Computed values

With DFT-PBEsol, we obtain for BaSb2 (space group C2/m) (remark: doubtful) a density of states within about 0.2 eV of the Fermi level of 0.268 states/eV per atom.

With DFT (LDA), we obtain for Ca2TaSnO6 (space group P4/mmm) a density of states within about 0.2 eV of the Fermi level of 0.432 states/eV per atom.

Calculations on KMg2Ga (space group F-43m) with rVV10 yield a density of states within about 0.2 eV of the Fermi level of 0.577 states/eV per atom and a mean Fermi velocity of 6.310 10⁵ m/s.

Calculations on SrRu2GeO6 (space group P4/mmm) (at a pressure of 2 GPa) with revPBE (remark: doubtful) yield a density of states within about 0.2 eV of the Fermi level of 0.472 states/eV per atom and a largest spin moment on one atom of 1.119 μB.

Calculations on ordered ZrGe0.75Sn0.25 (space group P3m1) with SCAN yield a density of states within about 0.2 eV of the Fermi level of 0.550 states/eV per atom.

With DFT (r2SCAN), we obtain for Mo (space group Fm-3m) a density of states within about 0.2 eV of the Fermi level of 1.200 states/eV per atom and a mean Fermi velocity of 5.597 10⁵ m/s.

With DFT-PBE, we obtain for V2S5 (space group P2/m) (at a pressure of 1.5 GPa) a density of states within about 0.2 eV of the Fermi level of 0.517 states/eV per atom, a spin polarisation near the Fermi level of 16.30 %, a largest spin moment on one atom of 0.599 μB and an enthalpy relative to the Cmmm structure of 0.000 meV/atom.

Calculations on KLaCr2O6 (space group P4/mmm) with DFT-PBEsol yield a density of states within about 0.2 eV of the Fermi level of 0.516 states/eV per atom, a spin polarisation near the Fermi level of 99.38 % and a largest spin moment on one atom of 1.908 μB.

Calculations on LuAuGe (space group P6_3mc) (uniaxial strain ε = -1% along [0001]) with optB88-vdW (remark: doubtful) yield a density of states within about 0.2 eV of the Fermi level of 0.153 states/eV per atom.

With DFT-PBE, we obtain for TaCrN2 (space group Pmm2) (keeping the TaWN2 lattice) a density of states within about 0.2 eV of the Fermi level of 0.485 states/eV per atom, a mean Fermi velocity of 2.035 10⁵ m/s and a largest spin moment on one atom of 1.020 μB.

With DFT-PBE, we obtain for Pb2CGe (space group Cm) a density of states within about 0.2 eV of the Fermi level of 0.156 states/eV per atom.

Calculations on L12 YAl3 (space group Pm-3m) with rSCAN yield a density of states within about 0.2 eV of the Fermi level of 0.280 states/eV per atom and a mean Fermi velocity of 8.681 10⁵ m/s.

With DFT-PBE, we obtain for TiNbAl6 (space group C2/m) (-2% isotropic strain within the (100) plane) a density of states within about 0.2 eV of the Fermi level of 0.290 states/eV per atom.

Calculations on NaCl-type LaTe with LAK yield a density of states within about 0.2 eV of the Fermi level of 0.702 states/eV per atom and a mean Fermi velocity of 6.594 10⁵ m/s.

With revPBE, we obtain for NiNbSi2 (space group Pmmm) a density of states within about 0.2 eV of the Fermi level of 0.502 states/eV per atom and a mean Fermi velocity of 4.215 10⁵ m/s.

Calculations on CrMoC2 (space group R-3m) (at a pressure of 9 GPa) with DFT-PBEsol yield a density of states within about 0.2 eV of the Fermi level of 0.525 states/eV per atom, a mean Fermi velocity of 3.718 10⁵ m/s, a spin polarisation near the Fermi level of 29.91 % and a largest spin moment on one atom of 1.738 μB.

Calculations on hexagonal NiSb with DFT (r2SCAN) yield a density of states within about 0.2 eV of the Fermi level of 0.451 states/eV per atom and a mean Fermi velocity of 6.614 10⁵ m/s.

Calculations on ZrCr2Nb2N5 (space group Imm2) with DFT-PBE (remark: not the ground state) yield a density of states within about 0.2 eV of the Fermi level of 0.419 states/eV per atom and a spin polarisation near the Fermi level of 5.96 %.

With DFT-PBEsol, we obtain for TaC (space group P-6m2) (keeping the TaN lattice) a density of states within about 0.2 eV of the Fermi level of 0.715 states/eV per atom, a mean Fermi velocity of 4.189 10⁵ m/s, a Drude plasma energy (mean over directions) of 5.981 eV, a Drude plasma energy (in the basal plane) of 6.244 eV, a Drude plasma energy (along c) of 5.416 eV and a resistivity times mean free path, ρλ (mean over directions) of 6.566 10⁻¹⁶ Ω m². When unstrained TaC (Fm-3m) is measured, the plasma energy is 7.9 eV (fit to optical phase data).

Calculations on CsCl-type PdMg with WC yield a density of states within about 0.2 eV of the Fermi level of 0.429 states/eV per atom.

With DFT-PBEsol, we obtain for a 2D form of TaSe2 (uniaxial strain of +0.75% parallel to the shortest primitive vector) a density of states within about 0.2 eV of the Fermi level of 0.788 states/eV per atom, an energy relative to the unstrained cell of 0.544 meV/atom and a uniaxial stress, positive in tension of 0.671 N/m.

Calculations on ordered PdNiGe0.5Si1.5 (space group Pm) (uniaxial strain ε = +1.5% along [001]) with DFT-PBE yield a density of states within about 0.2 eV of the Fermi level of 0.345 states/eV per atom, an energy relative to the unstrained cell of 1.189 meV/atom and a uniaxial stress, positive in tension of 1.640 GPa.

Calculations on L10 FePd with DFT-PBE yield a density of states within about 0.2 eV of the Fermi level of 0.697 states/eV per atom, a mean Fermi velocity of 4.655 10⁵ m/s, a spin polarisation near the Fermi level of -61.09 % and a largest spin moment on one atom of 3.044 μB. As measured, it has an ordered moment of 3.01 μB (for Fe, extrapolated from room temperature to 0 K, by neutron diffraction).

With SCAN, we obtain for B2 TiRu (space group Pm-3m) a density of states within about 0.2 eV of the Fermi level of 0.222 states/eV per atom and a mean Fermi velocity of 6.665 10⁵ m/s.

With DFT (LDA), we obtain for antiperovskite Sc3SnC a density of states within about 0.2 eV of the Fermi level of 0.489 states/eV per atom.

With DFT (r2SCAN), we obtain for L12 Ni3Ge (space group Pm-3m) (remark: doubtful) a density of states within about 0.2 eV of the Fermi level of 0.485 states/eV per atom.

With rSCAN, we obtain for NbMoSSe3 (space group P3m1) (+1% isotropic strain within the (0001) plane) a density of states within about 0.2 eV of the Fermi level of 0.447 states/eV per atom.

With DFT-PBEsol, we obtain for B2 PtAl (space group Pm-3m) a density of states within about 0.2 eV of the Fermi level of 0.335 states/eV per atom and a mean Fermi velocity of 9.380 10⁵ m/s.

With DFT (r2SCAN), we obtain for TiRh (space group P4/mmm) a density of states within about 0.2 eV of the Fermi level of 1.134 states/eV per atom and a mean Fermi velocity of 3.751 10⁵ m/s.

Calculations on PdAuBi8 (space group C222) ((100) biaxial strain, ε∥ = -3%, ε⊥ = 0) with DFT (r2SCAN) yield a density of states within about 0.2 eV of the Fermi level of 0.547 states/eV per atom, an energy relative to the unstrained cell of 23.79 meV/atom and a mean in-plane stress, positive in tension of -4.614 GPa.

With r2SCAN+rVV10, we obtain for SiSbCl (space group P3m1) (remark: doubtful) a density of states within about 0.2 eV of the Fermi level of 0.197 states/eV per atom.

With r2SCAN+rVV10, we obtain for Li4CoAuIn2 (space group R3m) (keeping the Li4CoCuIn2 lattice) a density of states within about 0.2 eV of the Fermi level of 0.462 states/eV per atom.